{"formula": "SnScH", "sg": "Pnma, orthorhombic", "case": "temperature: 300", "xc": "r2SCAN meta-GGA", "remark": "without scattering by electrons; metallic, and in good metals electrons carry most of the heat; the lattice part leaves out scattering by electrons, so may be too high", "lattice thermal conductivity in its best direction at 300 K by the Boltzmann equation in r2SCAN [W/(m K)]": 2.77, "mean lattice thermal conductivity with one isotope of each element at 300 K by the Boltzmann equation in r2SCAN [W/(m K)]": 2.15, "lattice thermal conductivity along a at 300 K by the Boltzmann equation in r2SCAN [W/(m K)]": 1.42, "lattice thermal conductivity along b at 300 K by the Boltzmann equation in r2SCAN [W/(m K)]": 2.77, "lattice thermal conductivity along c at 300 K by the Boltzmann equation in r2SCAN [W/(m K)]": 2.05}
{"formula": "pyrochlore Sn2Lu2O7", "xc": "r2SCANh", "net moment [μB per atom]": 0.00}
{"formula": "MnHf2", "sg": "Fd-3m, cubic", "xc": "r2SCAN meta-GGA", "volume [Å³ per atom]": 19.1}
{"formula": "K2Ga3", "sg": "I4/mmm", "xc": "r2SCAN+rVV10", "density [g/cm³]": 3.57, "energy above competing phases [meV/atom]": -27, "cohesive energy [eV/atom]": 2.42}
{"formula": "MgIn2S4", "sg": "P4122", "xc": "r2SCAN+rVV10", "density [g/cm³]": 4.12, "energy above competing phases [meV/atom]": -6, "cohesive energy [eV/atom]": 3.83, "experiment": "MgIn2S4 (spinel, Fd-3m): density 4.132 g/cm³ (X-ray density)"}
{"formula": "V2Ca3O8", "sg": "Cmce, orthorhombic", "xc": "HSE06 hybrid DFT", "calculated least direct gap [eV]": 5.36, "density [g/cm³]": 3.19, "energy above competing phases [meV/atom]": 29, "experiment": "V2Ca3O8 (II, trigonal, R3c): density 3.172 g/cm³; V2Ca3O8 (R3c): optical gap 3.55 eV (powder, UV-vis diffuse reflectance onset)"}
{"formula": "Ca4SiP4", "sg": "P-43n, cubic", "xc": "r2SCAN+rVV10", "bulk modulus [GPa]": 63}
{"formula": "Ga2Ge2O7", "sg": "C2/c, monoclinic", "xc": "r2SCAN+rVV10", "shear modulus [GPa]": 55, "Young's modulus [GPa]": 140}
{"formula": "Ta4C3", "sg": "R3m, rhombohedral", "xc": "r2SCAN meta-GGA", "energy of formation [eV per atom]": -0.66}
{"formula": "AlHg2CuTe4", "sg": "Pmn2_1, orthorhombic", "xc": "r2SCAN+rVV10", "lattice thermal conductivity along a at 300 K by the Boltzmann equation in r2SCAN [W/(m K)]": 1.32, "lattice thermal conductivity along b at 300 K by the Boltzmann equation in r2SCAN [W/(m K)]": 0.79, "lattice thermal conductivity along c at 300 K by the Boltzmann equation in r2SCAN [W/(m K)]": 0.98, "free path beyond which half of the heat is carried at 300 K by the Boltzmann equation in r2SCAN [nm]": 36.5, "mean lattice thermal conductivity with one isotope of each element at 300 K by the Boltzmann equation in r2SCAN [W/(m K)]": 1.03, "share of the heat-carrying phonons' scattering that is by four-phonon collisions at 300 K by the Boltzmann equation in r2SCAN [%]": 26.4}
{"formula": "NiRaS2", "sg": "Cmcm, orthorhombic", "xc": "AMSET (on r2SCAN+U's bands)", "mobility of electrons in the photodiode [cm²/(V s)]": 13.1, "mobility of holes in the photodiode [cm²/(V s)]": 1.4}
{"formula": "PrLuO3", "sg": "Pnma", "xc": "r2SCAN+rVV10", "remark": "4f levels left out", "calculated band gap [eV]": 4.93}